compound; symmetry; system; theory; remark; result; lab value
Ni2GeSi; Pmc2_1; -; PBEsol; -; volume 12 Å³/atom; -
magnesium titanium trioxide; C2/c; -; LAK; doubtful; hole mass (harmonic mean over directions) 2.977 m_e; -
PbZnS2; P3m1; -; r²SCAN; -; "density 5.335 g/cm³; mean distance to the nearest neighbour 2.461 Å; lattice constant a 3.898 Å; mean distance from the Zn site to its 4 nearest neighbours 2.366 Å"; -
CrMnP2S6; C2; +1.5% biaxial strain in the (001) plane; vdW-DF; -; "largest spin moment on one atom 4.313 μB; energy relative to the unstrained cell 3.664 meV/atom; mean in-plane stress, positive in tension 1.702 GPa"; -
BiSbSe2Te; -; 2D slab, +4% uniaxial strain along the shortest lattice vector, other dimensions fixed; PET-MAD-S 1.6+D3(BJ) (machine-learned potential); -; "energy relative to the unstrained cell 8.434 meV/atom; uniaxial stress, positive in tension 2.163 N/m"; -
CoMg2; P-3m1; -; PBE; -; net magnetic moment 0.4 μB/atom; -
AlGaO3; R3c; biaxial ε_∥ = +1.2%, (0001) plane; r²SCAN; -; static dielectric constant 13; -
Ga4TeSe3; P3m1; +0.75% shear strain between [1-100] and [0001]; PBE+D3(BJ); -; mean electron effective mass 0.09 m_e; -
gallium mononitride; P6_3/mmc; -; GW (G₀W₀@PBE); -; computed band gap 2.1 eV; GaN (2H, P63mc): band gap = 3.44 eV (direct)
copper indium selenide; I-42d; lattice fixed to that of CuGaSe2; PBE; -; "mean distance to the nearest neighbour 2.401 Å; mean distance from the In site to its 4 nearest neighbours 2.569 Å"; -
Hf2Nb2CrN5; I4/mmm; biaxial ε_∥ = +1.2%, (001) plane; LDA; -; "density of states within about 0.2 eV of the Fermi level 0.444 states/eV per atom; spin polarisation near the Fermi level 4.00 %; largest spin moment on one atom 2.057 μB"; -
WMoSe4; -; sheet, +2% biaxial strain in its plane; GFN1-xTB (tight binding); -; computed smallest direct gap 1.401 eV; -
HgZnSSe; P3m1; -; LDA; -; lowest optical phonon at the zone centre (negative if imaginary) 18.37 cm⁻¹; -
MgZn3O4; Cc; biaxial ε_∥ = -1%, (001) plane; rigid-ion Morse (force field); -; volume 12 Å³/atom; -
Ge5SnN8; I-4; -; PBE; -; "density 5.726 g/cm³; mean distance to the nearest neighbour 1.880 Å; lattice constant a 6.988 Å; lattice constant c 7.053 Å; mean distance from the Sn site to its 4 nearest neighbours 2.017 Å"; -
GeSi3; Pmn21; +3% biaxial strain in the (010) plane, other dimensions held; SevenNet-l3i5 (machine-learned potential); without LO-TO splitting; highest zone-center phonon frequency 413 cm-1; Si0.75Ge0.25 (diamond-type random alloy, Fd-3m): highest zone-centre phonon = 502 cm⁻¹ (film, 300 K, Raman scattering)